## NbMoS4 in P-6m2, neutral Nb vacancy, 24-atom cell, from the pure elements
PET-MAD-S 1.6 (machine-learned potential) results
remark: doubtful: it includes the strain energy of another functional's geometry
ΔEf: 5.84 eV

## MgBC in P-6m2, Cl substituting for B, 25% Cl
PBEsol results
average nearest-neighbor distance at the 3-coordinate dopant site: 2.518 Å
relative change in volume per atom: 24.51 %

## monoclinic yttrium niobate in P21, no. 4, (100) surface, 5.1 Å slab
HSE06@PBE results
calculated direct gap Eg,dir: 4.662 eV
experiment: bulk YNbO4 (C2/c): band gap = 4.4 eV (transmittance)

## trigonal PdNi in P-3m1, no. 164
PBEsol results
unit-cell parameter a: 2.646 Å
lattice parameter c: 8.401 Å
calculated density: 10.77 g/cc
mean distance to the closest neighbouring atom: 2.499 Å
shortest nearest-neighbor distance: 2.402 Å